[DFT-LDA] rock-salt MgO: volume = 9 Å³/atom; vs lab value: volume 9.33 Å³/atom (diffraction)